Computed values

With DFT-PBE, we obtain for Al2AsP (P-4m2) a density of 3.000 g/cm³, a mean distance to the nearest neighbour of 2.417 Å, a lattice constant a of 3.972 Å, a lattice constant c of 5.609 Å and a mean distance from the P site to its 4 nearest neighbours of 2.403 Å.
With DFT-PBEsol, we obtain for cubic perovskite HfPbO3 (Pmmm initial structure) a density of 10.39 g/cm³, a mean distance to the nearest neighbour of 2.224 Å, a lattice constant a of 4.107 Å and a shortest distance from Pb to another atom of 2.904 Å.
Calculations on Ta2W (Fmmm) with DFT-PBEsol yield a density of 17.87 g/cm³, a mean distance to the nearest neighbour of 2.753 Å, a lattice constant a of 3.223 Å, a lattice constant b of 4.614 Å, a lattice constant c of 13.64 Å and a mean distance from the Ta site to its 14 nearest neighbours of 2.995 Å.
With DFT-PBEsol, we obtain for Ni3Y (Pm-3m) a density of 8.058 g/cm³, a mean distance to the nearest neighbour of 2.683 Å, a lattice constant a of 3.794 Å and a mean distance from the Ni site to its 12 nearest neighbours of 2.683 Å.
With DFT (r2SCAN), we obtain for TaAs2 (C2/m) a density of 10.13 g/cm³, a mean distance to the nearest neighbour of 2.603 Å, a lattice constant a of 9.370 Å, a lattice constant b of 3.419 Å, a lattice constant c of 7.803 Å and a β of the conventional cell of 119.8 °. In experiments on it, the density is 10.34 g/cm³ (NbAs2 type, X-ray density, X-ray diffraction) and a = 9.35, b = 3.388, c = 7.76 Å (on the paper's own axes).
With DFT (r2SCAN), we obtain for NiAgCo6 (P-6m2) a density of 9.363 g/cm³, a mean distance to the nearest neighbour of 2.467 Å, a lattice constant a of 5.092 Å, a lattice constant c of 4.109 Å and a mean distance from the Ag site to its 12 nearest neighbours of 2.563 Å.
With DFT-PBEsol, we obtain for Mg3CdO4 (Pm-3m) (+2% biaxial strain in the (001) plane) a density of 4.757 g/cm³, a mean distance to the nearest neighbour of 2.165 Å, a shortest distance from O to its first shell of neighbours of 2.165 Å, a longest distance from O to its first shell of neighbours of 2.242 Å and a strain normal to the (001) plane of -1.496 %.
With DFT-PBEsol, we obtain for CuPdCoFe3 (Amm2) a density of 9.321 g/cm³, a mean distance to the nearest neighbour of 2.488 Å, a lattice constant a of 3.644 Å, a lattice constant b of 3.643 Å, a lattice constant c of 10.64 Å and a mean distance from the Cu site to its 12 nearest neighbours of 2.549 Å.
Calculations on RhNiMo6 (Pm-3) ((110) plane strained biaxially by -1%) with DFT-PBE yield a density of 10.28 g/cm³, a mean distance to the nearest neighbour of 2.509 Å, a shortest distance from Ni to its first shell of neighbours of 2.732 Å, a longest distance from Ni to its first shell of neighbours of 2.763 Å and a strain normal to the (110) plane of 1.036 %.
Calculations on PtMnGeSi (P2_1) with DFT-PBE yield a density of 10.14 g/cm³, a lattice constant a of 4.712 Å, a lattice constant b of 4.678 Å, a lattice constant c of 5.214 Å, a β of the conventional cell of 91.62 ° and a mean distance from the Mn site to its 4 nearest neighbours of 2.409 Å.
With DFT-PBEsol, we obtain for ZrTe (Fm-3m) a density of 7.506 g/cm³, a mean distance to the nearest neighbour of 2.893 Å, a lattice constant a of 5.785 Å and a shortest distance from Zr to another atom of 2.893 Å.
With DFT-PBE, we obtain for LuYCo4 (F-43m) (-1% uniaxial strain along [110]) a density of 9.236 g/cm³, a mean distance to the nearest neighbour of 2.640 Å, a shortest distance from Y to its first shell of neighbours of 2.931 Å, a longest distance from Y to its first shell of neighbours of 3.085 Å and a mean transverse strain of 0.393 %.
Calculations on Si3GeGa2 (F222) with DFT (r2SCAN) yield a density of 4.867 g/cm³, a mean distance to the nearest neighbour of 2.534 Å, a lattice constant a of 2.769 Å, a lattice constant b of 6.852 Å, a lattice constant c of 21.32 Å and a mean distance from the Ga site to its 10 nearest neighbours of 2.906 Å.
Calculations on AsPS4 (I-4) with DFT-PBE yield a density of 2.454 g/cm³, a mean distance to the nearest neighbour of 2.140 Å, a lattice constant a of 5.970 Å, a lattice constant c of 8.890 Å and a mean distance from the As site to its 4 nearest neighbours of 2.519 Å.
Calculations on Sr2Co5Cd5 (P-6m2) with DFT-PBE yield a density of 7.039 g/cm³, a mean distance to the nearest neighbour of 2.653 Å, a lattice constant a of 5.689 Å, a lattice constant c of 8.687 Å and a mean distance from the Co site to its first shell of neighbours of 2.670 Å.
Calculations on beta-FeB (Pnma) with DFT-PBEsol yield a density of 6.947 g/cm³, a mean distance to the nearest neighbour of 1.987 Å, a lattice constant a of 4.602 Å, a lattice constant b of 2.522 Å, a lattice constant c of 5.492 Å and a mean distance from the B site to its 8 nearest neighbours of 2.057 Å. Experiment gives it a density of 6.73 g/cm³ (orthorhombic) and a = 5.501, b = 2.948, c = 4.06 Å (powder X-ray diffraction, on the paper's own axes).
With DFT-PBE, we obtain for B1 KH a density of 1.442 g/cm³, a mean distance to the nearest neighbour of 2.847 Å, a lattice constant a of 5.695 Å and a mean distance from the K site to its 6 nearest neighbours of 2.847 Å. Experimentally, it has a density of 1.4 g/cm³ and a = 5.7 Å (B1).
Calculations on In2Cd3Pt3 (Pmm2) with DFT-PBE yield a density of 12.63 g/cm³, a mean distance to the nearest neighbour of 2.855 Å, a lattice constant a of 4.833 Å, a lattice constant b of 6.149 Å, a lattice constant c of 5.099 Å and a mean distance from the In site to its 4 nearest neighbours of 2.884 Å.
Calculations on Al2InYO6 (R32) with DFT-PBE yield a density of 5.683 g/cm³, a mean distance to the nearest neighbour of 1.965 Å, a lattice constant a of 5.271 Å, a lattice constant c of 12.89 Å and a mean distance from the In site to its 3 nearest neighbours of 2.126 Å.
Calculations on Ag2CoSb (Fm-3m) with DFT-PBE (remark: not the ground state) yield a density of 9.112 g/cm³, a mean distance to the nearest neighbour of 2.863 Å, a lattice constant a of 6.611 Å and a mean distance from the Sb site to its 8 nearest neighbours of 2.863 Å.
Calculations on CsCl-type ScMg with DFT-PBEsol yield a density of 2.543 g/cm³, a mean distance to the nearest neighbour of 3.086 Å, a lattice constant a of 3.563 Å and a mean distance from the Sc site to its 8 nearest neighbours of 3.086 Å. In experiments on it, a = 3.597 Å (CsCl type, 298 K).
Calculations on AlGaN2 (P3m1) with DFT-PBEsol yield a density of 4.741 g/cm³, a mean distance to the nearest neighbour of 1.909 Å, a lattice constant a of 3.146 Å, a lattice constant c of 5.096 Å and a mean distance from the N site to its 4 nearest neighbours of 1.922 Å.
Calculations on NbTaNa2O6 (R3) with DFT-PBE yield a density of 5.188 g/cm³, a mean distance to the nearest neighbour of 2.010 Å, a lattice constant a of 5.382 Å, a lattice constant c of 15.92 Å and a mean distance from the Na site to its 6 nearest neighbours of 2.452 Å.
Calculations on InGaPBi (R3m) with DFT-PBE yield a density of 5.930 g/cm³, a mean distance to the nearest neighbour of 2.538 Å, a lattice constant a of 4.378 Å, a lattice constant c of 21.48 Å and a mean distance from the Bi site to its 4 nearest neighbours of 2.784 Å.
Calculations on Ba2LaAg3O7 (Pmmm) with DFT-PBE yield a density of 6.592 g/cm³, a mean distance to the nearest neighbour of 2.243 Å, a lattice constant a of 4.040 Å, a lattice constant b of 4.241 Å, a lattice constant c of 12.49 Å and a mean distance from the Ag site to its first shell of neighbours of 2.132 Å.
Calculations on BiGaPd4Y4 (P4/m) with DFT-PBE yield a density of 7.909 g/cm³ and a mean distance to the nearest neighbour of 2.847 Å.
Calculations on fluorite-type Sn2Pt ((001) plane strained biaxially by -2.4%) with DFT-PBEsol yield a density of 10.91 g/cm³, a mean distance to the nearest neighbour of 2.777 Å, a shortest distance from Sn to its first shell of neighbours of 2.777 Å, a longest distance from Sn to its first shell of neighbours of 2.777 Å and a strain normal to the (001) plane of 2.935 %.
With DFT-PBEsol, we obtain for BiLiO3 (P2_1/c) a density of 6.436 g/cm³, a mean distance to the nearest neighbour of 2.015 Å, a lattice constant a of 6.432 Å, a lattice constant b of 8.538 Å, a lattice constant c of 9.920 Å and a β of the conventional cell of 90.08 °.
Calculations on ScInS3 (P6_3/mmc) with DFT (LDA) yield a density of 3.842 g/cm³, a mean distance to the nearest neighbour of 2.502 Å, a lattice constant a of 4.076 Å, a lattice constant c of 15.38 Å and a mean distance from the S site to its first shell of neighbours of 2.570 Å.
Calculations on BaSrH4 (P4/mmm) with DFT-PBE yield a density of 3.337 g/cm³, a mean distance to the nearest neighbour of 2.612 Å, a lattice constant a of 4.303 Å, a lattice constant c of 6.152 Å and a mean distance from the Ba site to its 8 nearest neighbours of 2.696 Å.
With DFT-PBEsol, we obtain for TaGaCa2O6 (I4/m) a density of 6.153 g/cm³, a mean distance to the nearest neighbour of 2.058 Å, a lattice constant a of 5.421 Å, a lattice constant c of 7.838 Å and a mean distance from the Ca site to its 12 nearest neighbours of 2.746 Å.
Calculations on CoCu3 (P63/mmc) with DFT (r2SCAN) yield a density of 9.003 g/cm³, a mean distance to the nearest neighbour of 2.522 Å, a lattice constant a of 5.053 Å, a lattice constant c of 4.164 Å and a mean distance from the Cu site to its 12 nearest neighbours of 2.534 Å.